First-principles data

| Crystal | Space group | System | experimental value | Theory | Remark | Result |
|---|---|---|---|---|---|---|
| orthorhombic La₂NI₂Br | Ibam | - | - | r2SCAN meta-GGA | - | density ρ 5.62 g cm⁻³; E_coh 4.73 eV/atom |
| YBr3 | P63/mmc | - | - | the Bethe-Salpeter equation (on r2SCAN's bands) | - | S_1 exciton binding energy (BSE) 0.937 eV; energy of the first bright exciton relative to the lowest singlet exciton 348 meV; total oscillator strength f_tot of the first bright exciton 0.93 per nm³; oscillator strength of the first bright exciton along its strongest polarization direction 2.8 per nm³; singlet–triplet exchange splitting of the lowest exciton 40.0 meV |
| BaSrB4C4 | I422 | temperature: 300 | - | Boltzmann equation in PBEsol | - | mean κ_L at room temperature (BTE, PBEsol) 17.98 W/(m K) |
| hexagonal Ba₂CaBr₆ | P-62m | - | - | r2SCAN, of the electrons alone, at long wavelengths | - | refractive index (RI) 1.896; birefringence δ 0.035 |
| trigonal Pa₂O₂N | P-3m1 | - | - | r2SCAN meta-GGA | - | magnetization M 0.00 μB per atom |
| rhombohedral LiF | R3m | - | - | r2SCAN meta-GGA | - | hydrostatic piezoelectric strain constant 3.3 pC/N; minimum principal converse piezoelectric coefficient d with the field along the polar axis -10.8 pC/N; largest shear component of the piezoelectric tensor d_ij 29.8 pC/N; highest piezoelectric coupling k² for thickness-shear vibration 30.0 % |
| trigonal In₃SnPSe₃ | P3m1 | - | - | HSE06 hybrid DFT | - | calculated direct band gap 0.88 eV |
| monoclinic RhTe₃ | C2/m | - | - | r2SCAN+D4 | - | density ρ 7.30 g cm⁻³; E_compound − E_competing phases 73 meV per atom; density of states at the Fermi level 0.35 per eV per atom |
| GdThIr2H4 | Amm2 | - | - | r2SCAN meta-GGA | the magnetic order is undecided | largest atom-resolved magnetic moment 6.92 μB; μ_0M 0.00 T; absolute spin polarisation at the Fermi level 0.0 %; energy of the lowest non-ferromagnetic order relative to the ferromagnetic state -2.3 meV per magnetic atom |
| tetragonal BaBeF₄ | I4₁/a | - | BaBeF4 (Pnma): volume 13.59 Å³/atom (diffraction) | r2SCAN meta-GGA | - | average volume per atom 14.0 A^3/atom |
| trigonal Sm₃Ga₅SiO₁₄ | P3 | - | - | r2SCAN meta-GGA | - | average volume per atom 12.1 A^3/atom |
| orthorhombic Na₃InSiO₅ | Pna2₁ | - | - | r2SCAN meta-GGA | - | average volume per atom 13.9 A^3/atom |
| tetragonal BeP₂O₆ | I-42m | - | - | r2SCAN, of the electrons alone, at long wavelengths | - | birefringence δ 0.015; refractive index (RI) 1.435 |
| orthorhombic Ta₃B₄ | Immm | - | density 13.69 g/cm³ (D7b, X-ray density) | r2SCAN meta-GGA | - | density ρ 13.49 g cm⁻³; E_compound − E_competing phases -6 meV per atom; E_coh 7.77 eV/atom; density of states at the Fermi level 0.24 per eV per atom |
| orthorhombic K₂Mg₃SiP₄ | C222 | - | - | a calculation of effective masses (r2SCAN on HSE06's structure, without spin-orbit coupling) | - | average effective mass of holes 0.89 m_e; conduction-band density of states effective mass 1.19 m_e; m*_e along the lightest axis 0.38 m_e; heaviest principal electron mass 6.20 m_e; energy of the next band above the CBM at the same k-point, relative to the CBM 1.13 eV; density of states effective mass of holes m_dh 1.01 m_e |
| Li3B2H | Cmcm | wavelength: 633, thickness: 10 | - | DFT (PBE) | - | C*_ab 2; solar absorptivity of a planar surface 58 %; luminous transmittance in daylight (10 nm film) 66 %; width of the hyperbolic energy window 2.13 eV; absolute reflectance anisotropy between polarizations at 633 nm 69 points |
| tetragonal Na₃AgBi₄ | P4/mmm | - | - | r2SCAN+rVV10 | - | magnetization M 0.00 μB per atom |
| monoclinic K₂HfAs₆O₁₂ | P2₁/c | - | - | r2SCAN meta-GGA | - | density ρ 3.65 g cm⁻³; E_coh 4.61 eV/atom |
| trigonal Ga₂Al₄O₉ | P-3c1 | temperature: 300, carriers: holes, doping: 19 | - | AMSET in r2SCAN with spin-orbit coupling | - | AMSET-predicted Seebeck coefficient α at n_h = 10¹⁹ cm⁻³ and T = 300 K 515 μV/K |
| hexagonal LaHSe | P6₃/mmc | - | - | PBEsol, with HSE06's band energies | - | τ_m (holes) 20 fs; full-matrix-element hole mobility along the axis where it is largest 86 cm2/V·s; hole DOS effective mass from the HSE06 band structure 1.41 m_e; mobility of holes in the c direction for tetragonal, trigonal or hexagonal symmetry 4 cm2/V·s; magnitude of the Seebeck coefficient at a hole concentration of 10¹⁸ cm⁻³ in that model 480 μV/K; weighted hole mobility μ(m*_DOS/m_e)^(3/2) 98 cm2/V·s |
| trigonal RbTiIO₆ | P312 | - | - | an independent-particle absorption spectrum (r2SCAN, shifted to G0W0's gap) | - | calculated absorption onset relative to the band gap 0.69 eV |
| monoclinic Na₂AlBS₄ | P2/c | - | - | r2SCAN+rVV10 | - | formation energy -1.15 eV/atom |
| monoclinic Bi₂Sb₂Br₃Cl | Pm | - | - | r2SCAN+D4 | - | formation energy -0.58 eV/atom |
| tetragonal KAu₂Bi | P4/nmm | - | - | r2SCAN+rVV10 | - | magnetization M 0.00 μB per atom |